DFT results

Task: estimate the HSE06 result for Pt3Sn2Se6 (P3m1).
Answer: ΔE<sub>f</sub> -0.53 eV atom⁻¹

Experiment gives MgSO4 (Cmcm) a volume of 10.96 Å³/atom (4 K, diffraction).
Q: What does r2SCAN give for MgSO<sub>4</sub> (Cmcm)?
A: The atomic volume is 11.0 A^3/atom.

Task: estimate the r²SCAN+D4 result for WSF<sub>4</sub> (I4mm).
Answer: E<sub>nonpolar</sub> − E<sub>polar</sub> 158.0 meV per atom and ferroelectric switching barrier 158.0 meV per atom

Task: estimate the r2SCAN result for NdTiNbO<sub>6</sub> (P2<sub>1</sub>2<sub>1</sub>2<sub>1</sub>) (remark: 4f moments left out).
Answer: net magnetization 0.00 μB per atom

Q: What does r2SCAN give for YB<sub>6</sub> (Pm-3m)?
A: The photon-energy span of the optically clear window above the lowest-lying plasmon mode is 0.21 eV, the hyperbolic bandwidth is 0.00 eV, the lightness L* is 44, the colour coordinate a* is -3, the smallest eigenvalue of the plasma frequency tensor is 5.88 eV and the −ε′/ε″ (555 nm) is 0.00.

Q: What does r2SCAN give for the (1 1 0) face of Nb<sub>6</sub>GeSb (Pm-3)?
A: The surface formation energy is 2.02 J/m^2.

Task: estimate the r²SCAN+rVV10 result for AgGaSiTe<sub>4</sub> (I-4).
Answer: net magnetization 0.00 μB per atom

Task: estimate the HSE06 result for CuTaBr<sub>3</sub>Cl<sub>3</sub> (R3).
Answer: calculated smallest direct gap 2.13 eV

Task: estimate the r²SCAN+rVV10 result for rhombohedral AsBa2Br (R-3m).
Answer: calculated derivative of the energy gap with respect to ln V 2.59 eV, dE_g/dP -90.3 meV per GPa and calculated hydrostatic deformation potential of the lowest direct gap (dE_g^dir/dlnV) 2.59 eV

Task: estimate the PBEsol result for LiRhN (P-6m2).
Answer: net magnetization 0.00 μB per atom

Q: What does r²SCAN+rVV10 with independent particles and HSE06's gap, at long wavelengths give for TlBiS<sub>2</sub> (R3m) (gap: HSE06, wavelength: 589, thickness: 500)?
A: The static refractive index in the independent-particle approximation is 3.45 and the static birefringence Δn (IPA) is 0.170.

Task: estimate the r²SCAN+rVV10 result for SrPb2I6 (P-31m).
Answer: atomic volume 43.4 A^3/atom

Task: estimate the phonons alone in r²SCAN, at 300 K result for PtTe (R-3m).
Answer: mean free path of conduction electrons at 300 K with the r2SCAN meta-GGA 6.4 nm

Task: estimate the r²SCAN+rVV10 result for monoclinic Cs2NaSc3Hf2S10 (Cm, No. 8).
Answer: frequency of the softest optical mode at the Brillouin-zone center 43 cm-1 and frequency of the highest optical mode at the Γ point (LO–TO splitting included) 370 cm-1

Task: estimate the time-dependent LDA result for Ta<sub>4</sub>AlC<sub>5</sub> (I4/m).
Answer: energy of the dominant peak in the electron energy-loss spectrum from time-dependent DFT 24.5 eV

Q: What does r2SCAN give for DyReSi<sub>2</sub> (Cmcm)?
A: The ΔE<sub>f</sub> is -0.56 eV atom⁻¹.